{"formula": "NiPtIr2", "sg": "Pmmm, #47", "xc": "revTPSS", "average DOS within approximately ±0.2 eV of the Fermi level [states/eV per atom]": 1.264, "Fermi velocity averaged over the Fermi surface [10⁵ m/s]": 3.052}
{"formula": "Ga2SbCl", "sg": "P-6m2, #187", "xc": "r2SCAN", "average DOS within approximately ±0.2 eV of the Fermi level [states/eV per atom]": 0.226}
{"formula": "Ti2SrCaO6", "sg": "Pmm2, #25", "case": "-1.5% biaxial strain in the (001) plane", "xc": "r2SCAN", "remark": "doubtful", "mh* (harmonic average over directions) [m₀]": 1.282}
{"formula": "GeSi5N8", "sg": "I-4, #82", "xc": "HSE06@PBE", "calculated VBM–CBM gap [eV]": 5.14}
{"formula": "YHg", "sg": "Pm-3m", "case": "-1% biaxial strain in the (001) plane", "xc": "r2SCAN", "cell volume per atom [Å³/atom]": 25.3, "experiment": "unstrained YHg (Pm-3m): volume = 24.92 Å³/atom (diffraction)"}
{"formula": "SnSb", "sg": "Fm-3m, #225", "case": "on the lattice of SnAs", "xc": "WC", "average DOS within approximately ±0.2 eV of the Fermi level [states/eV per atom]": 0.326, "Fermi velocity averaged over the Fermi surface [10⁵ m/s]": 16.03}
{"formula": "CuSrBaO3", "sg": "C2/m, #12", "case": "C2/m order with 44% unlike pairs", "xc": "PBE", "cell volume per atom [Å³/atom]": 16.3}
{"formula": "Mo2Ba3O7", "sg": "I4/mmm, #139", "xc": "PET-OMat-S (machine-learned potential)", "Hill-averaged shear modulus GH [GPa]": 37.09, "VRH-averaged elastic modulus E [GPa]": 99.96, "stiffness matrix element C11 [GPa]": 133.6, "stiffness matrix element C12 [GPa]": 110.3, "stiffness matrix element C13 [GPa]": 76.09, "stiffness matrix element C33 [GPa]": 193.3}
{"formula": "HfGeTi2O8", "sg": "P422, #89", "case": "at 5 GPa", "xc": "PBE", "a-axis length [angstrom]": 4.953, "c-axis length [angstrom]": 4.840, "crystallographic density Dx [g/cm^3]": 6.640, "average nearest-neighbor distance [angstrom]": 1.924, "d_min(Hf–first shell) [angstrom]": 2.165, "longest center-to-vertex distance in the Hf coordination polyhedron [angstrom]": 2.165}
{"formula": "Al3InO6", "sg": "R-3, #148", "xc": "MACE-MPA-0 (machine-learned potential)", "remark": "without LO-TO splitting", "highest-frequency Γ mode without LO–TO splitting [cm⁻¹]": 735}
{"formula": "Si2GeSn", "sg": "R3m, #160", "xc": "HSE06", "calculated lowest direct bandgap [eV]": 0.557}
{"formula": "RuTiO3", "sg": "R3c, #161", "case": "at 7.5 GPa", "xc": "PW91", "cell volume per atom [Å³/atom]": 10.1}
{"formula": "Na3As-type Li3P", "case": "+0.5% biaxial strain in the (11-20) plane", "xc": "PBE", "cell volume per atom [Å³/atom]": 14.9, "experiment": "unstrained Li3P (P63/mmc): volume = 14.63 Å³/atom (167 K, diffraction)"}
{"formula": "Co5PtFeMn", "sg": "Pmmm, #47", "case": "-3.6% uniaxial strain along [001]", "xc": "BLYP", "magnetic moment per atom [Bohr magnetons per atom]": 1.39}
{"formula": "VZr2HfN4", "sg": "P4mm, #99", "case": "+2% biaxial strain in the (001) plane", "xc": "PBE", "magnetic moment per atom [Bohr magnetons per atom]": 0.23}
{"formula": "PtS2", "case": "sheet, on the lattice of PtSe2", "xc": "HSE06", "ionization energy [eV]": 6.83}
{"formula": "LuLaO3", "sg": "P3m1, #156", "case": "+1.5% biaxial strain in the (0001) plane", "xc": "PBEsol", "E_strain [meV per atom]": 5.094, "average in-plane normal stress (+ tensile, − compressive) [GPa]": 3.936}
{"formula": "Sn2InAg5", "sg": "Pmm2, #25", "xc": "PET-OMAD-S (machine-learned potential)", "remark": "without LO-TO splitting", "highest-frequency Γ mode without LO–TO splitting [cm⁻¹]": 150}
{"formula": "TiZrCa2O6", "sg": "Amm2, #38", "xc": "PBE", "crystallographic density Dx [g/cm^3]": 3.763, "average nearest-neighbor distance [angstrom]": 2.004, "a-axis length [angstrom]": 3.869, "unit-cell edge length b [angstrom]": 7.765, "c-axis length [angstrom]": 9.260, "⟨d⟩ from the Ca site to its 12 NNs [angstrom]": 2.861}
{"formula": "InBiSb2Te6", "case": "sheet, -1.2% biaxial strain in its plane", "xc": "PBEsol", "remark": "doubtful", "CBM depth below vacuum [eV]": 4.60}
{"formula": "BiSb", "sg": "Fm-3m, #225", "xc": "PBE", "remark": "doubtful", "average DOS within approximately ±0.2 eV of the Fermi level [states/eV per atom]": 0.168}
{"formula": "WTe2", "case": "sheet", "xc": "PBE0@PBE", "calculated VBM–CBM gap [eV]": 2.40}
{"formula": "BiNbLi2O6", "sg": "R3, #146", "case": "-0.5% biaxial strain in the (0001) plane", "xc": "PBEsol", "mh* (harmonic average over directions) [m₀]": 2.280, "E_strain [meV per atom]": 0.592, "average in-plane normal stress (+ tensile, − compressive) [GPa]": -1.213}
{"formula": "Be2ZnN2", "sg": "P-3m1, #164", "xc": "LDA", "calculated VBM–CBM gap [eV]": 3.34}